According to WC, TaNiSi (No. 216) has a formation energy of -0.37 eV per atom.
At the SevenNet-l3i5 (machine-learned potential) level, TiCu (No. 194) shows a formation energy of 0.16 eV per atom. Experimentally, TiCu (P4/nmm) has a formation enthalpy of -22.25 kJ/mol (calorimetry).
At the PET-MAD-S 1.6+D3(BJ) (machine-learned potential) level, InGaAlSb3 (No. 156) shows a formation energy of -0.20 eV per atom.
At the AM05 level, NiCuZn2 (Pmmm) shows a formation energy of -0.18 eV per atom.
At the LDA level, Hf2TiNb3N6 (P3m1) shows a formation energy of -1.82 eV per atom.
At the PBE level, CuScS2 (No. 31) shows a formation energy of -1.12 eV per atom.
According to r2SCAN+D3(BJ), Ga2Se2Te (No. 166) has a formation energy of -0.42 eV per atom.
According to rev-vdW-DF2, WPtSe2Te2 (No. 10) has a formation energy of -0.10 eV per atom.
At the rVV10 level, NbW2MoSe8 (No. 187) shows a formation energy of -0.57 eV per atom.
According to PBE, LiCuB2C2 (No. 164) (remark: doubtful: it includes the strain energy of another functional's geometry) has a formation energy of -0.07 eV per atom.
According to PBE, Mg2SnGeO6 (No. 146) has a formation energy of -1.93 eV per atom.
According to SevenNet-0 (machine-learned potential), Cu3In2AlO6 (No. 12) has a formation energy of -1.46 eV per atom.
According to PBEsol, Ni4TiAl3 (No. 229) has a formation energy of -0.60 eV per atom.
At the r²SCAN level, Ba2InPO6 (No. 123) shows a formation energy of -2.30 eV per atom.
At the PBE+D3(BJ) level, W3MoS4Se4 (No. 187) shows a formation energy of -0.75 eV per atom.
According to PET-MAD-S 1.6 (machine-learned potential), Hf3Mo3C2N4 (No. 164) has a formation energy of -0.61 eV per atom.